Computed values

PBEsol run on Ba2AuCu [Fm-3m], (110) surface, 8.2 Å film finished: calculated bandgap = 0.00 eV
r2SCAN run on CuCr2O4 [Fd-3m], Ni_Cr, 12.5% Ni substitution (remark: doubtful) finished: a = 8.276 Å, average distance from the dopant site to its 6 nearest neighbors = 2.022 Å, relative change in volume per atom = -0.752 %
rSCAN run on Cu2CdGeSe2Te2 [Fmm2] (remark: doubtful: it includes the strain energy of another functional's geometry) finished: ΔEf = -0.30 eV atom⁻¹
r²SCAN+D3(BJ)-ATM run on Sc2Zn3Si [Fmmm] finished: DOS within ~0.4 eV of EF = 0.515 states/eV per atom
HSE06 run on Y3PtZn3Si2 [P-62m] finished: DOS within ~0.2 eV of EF = 0.306 states/eV per atom
vdW-DF-cx run on Sr2RhGa [R3m], (11-20) facet, 4.3-Å-thick slab (remark: doubtful) finished: DOS within ~0.2 eV of EF = 0.645 states/eV per atom
HSE06 run on CaPd4Bi2 [P42/mnm], Hf_Ca, 1-in-4 replacement finished: DOS within ~0.4 eV of EF = 0.400 states/eV per atom
PBEsol run on Ge7C5 [Cm], Al_Ge (site 5 of 7), 1-in-21 replacement finished: DOS within ~0.4 eV of EF = 0.133 states/eV per atom
r2SCAN run on Sr2AuIn6 [P-3], neutral V_In, 27-atom cell, μi = μi(pure element) finished: formation energy = 0.84 eV
PBEsol run on InGa4As5 [I-4m2], (100) facet, 6.1-Å-thick slab (remark: doubtful: the gap is so narrow that the bands may be crossed or inverted) finished: calculated min. direct gap = 0.610 eV [measured: Ga0.8In0.2As (alloy, F-43m): band gap 1.13 eV (film, 300 K, direct; epitaxial single crystal on (100) GaAs, n = 1e17-1e18 cm-3, electroreflectance)]
PBEsol run on Pt2NiZn [I4/mmm] finished: polycrystalline longitudinal sound velocity = 4.568 km s⁻¹, transverse sound velocity vt of the polycrystalline aggregate = 2.244 km s⁻¹, Debye temperature (elastic) = 315.8 K
HSE06 run on FeTeSe [P2/m], neutral He_i, 24-atom cell, μi = μi(pure element) (remark: doubtful: it includes the strain energy of another functional's geometry) finished: formation energy = 2.03 eV
r²SCAN+D3(BJ)-ATM run on Au3In3Sb [R-3], (0001) facet, 11.2-Å-thick slab finished: work function Φ = 4.26 eV
PBEsol+D3(BJ) run on rhombohedral InSe, two-dimensional crystal, 2-layer-thick film finished: CBM depth below vacuum = 4.64 eV [measured: InSe (layered, R3m): electron affinity 4.45 eV (few layers)]
HSE12s run on TiTaW [P3m1], (11-20) facet, 11.3-Å-thick slab (remark: doubtful: it includes the strain energy of another functional's geometry) finished: γ_surf = 2.78 J/m²
PBEsol run on Sn2GeSi9 [P3m1], Al substituting for Ge, 1 in 4 finished: DOS within ~0.4 eV of EF = 0.126 states/eV per atom